Calculated properties

CoMnScV (P4mm, no. 99) by PBE => theoretical band gap 0.00 eV
rock-salt BaS, (110) face, film thickness 11.2 Å by revPBE+D3 => electron affinity 1.22 eV [experiment: BaS (cubic, Fm-3m): electron affinity = 0.84 eV (800 K)]
hexagonal close-packed Y, (11-20) face, film thickness 9.0 Å by PBEsol => density of states within about 0.2 eV of the Fermi level 1.961 states/eV per atom
9R Li, neutral vacancy (site 1 of 2), 48-atom cell, chemical potentials of the pure elements by PBEsol => formation energy 0.66 eV
spinel Cu2GeO4 (I41/amd, no. 141) by SevenNet-0 (machine-learned potential) => volume 11.6 Å³/atom
HfPtSi2 (Pmn21, no. 31), (010) face, film thickness 5.7 Å by PBEsol => work function 4.51 eV
ClF4Ge4N (Cm, no. 8), atomically thin sheet, layer count 2 by LDA (remark: doubtful) => ionization potential 4.21 eV
Sb2Se2Te, atomically thin sheet by LDA (remark: doubtful) => electron affinity 4.46 eV
AlCo, slab cut parallel to the (100) plane, thickness: approx. 8 Å, indexing: ordered cell, substitution: Si for outermost Al by WC => density of states within about 0.2 eV of the Fermi level 0.931 states/eV per atom, spin polarisation near the Fermi level -26.76 %, largest spin moment on one atom 1.159 μB
As2In3P (P3m1, no. 156), (11-20) face, film thickness 6.4 Å by PBE (remark: doubtful: it includes the strain energy of another functional's geometry) => surface energy 0.53 J/m2
TiSiC2 (P3m1), (11-20) surface, 4.9 Å film by PBEsol => mean distance to the nearest neighbour 1.868 Å, distance between the film's outermost nuclei 3.471 Å, shortest distance between two atoms 1.796 Å
CoHfSi (F-43m, no. 216) by PET-OMat-S (machine-learned potential) => lowest optical phonon at the zone centre (negative if imaginary) 200.0 cm⁻¹
AgCl2Cu (P3m1, no. 156) by HSEsol => theoretical band gap 1.94 eV
RbKBrI (R3m), S substituting for Br, 1 in 7 by HSE06 => theoretical widest gap near the Fermi level 3.093 eV, theoretical gap between filled and empty levels 1.858 eV, net spin moment of the cell 1 μB, largest spin moment on one atom 0.509 μB
FeNi (R-3m, no. 166), (11-20) face, film thickness 4.9 Å by PBEsol => surface energy 2.61 J/m2
SnS2 (Fd-3m), (001) surface, 5.2 Å film by PBEsol => electron affinity 4.61 eV [experiment: SnS2 (2H polytype, hexagonal layered, P-3m1): electron affinity = 4.16 eV (single crystal, (001) face, 300 K, IPES and XPS secondary electron cut-off)]
SiC (C2/m), neutral Si vacancy (4-fold site), 48-atom cell by PBE0 => theoretical widest gap near the Fermi level 0.836 eV, theoretical gap between filled and empty levels 0.836 eV [experiment: undoped SiC (α (hexagonal), P63mc): band gap = 2.9 eV]
Mg6SiGe2 (Immm) by SevenNet-0+D3(BJ) (machine-learned potential) => volume 20.9 Å³/atom
orthorhombic tridymite (O2Si) (C2221, no. 20), (110) face, film thickness 13.2 Å by HSE06@PBE => electron affinity 4.35 eV [experiment: O2Si (phase not stated): electron affinity = 0.9 eV]
InGaN2 (P3m1), neutral N vacancy (site 1 of 6), 36-atom cell, from the pure elements by PET-OMat-S (machine-learned potential) => formation energy 0.73 eV
ordered Mg0.5Cd0.25Zn0.25O (P3m1, no. 156) by LDA => lattice constant a 3.282 Å, lattice constant c 10.62 Å
ordered In0.5Ga0.5Sb (P3m1, no. 156), (11-20) face, film thickness 9.1 Å by r2SCAN => ionization potential 4.97 eV
β-Ga2O3 (C2/m) by LDA => theoretical smallest direct gap 2.237 eV [experiment: smallest direct gap = 4.9 eV (β, ARPES)]
ordered Mg0.25Cd0.5Zn0.25Te0.75S0.25 (P1, no. 1) by PET-OMat-S (machine-learned potential) => formation energy -0.63 eV/atom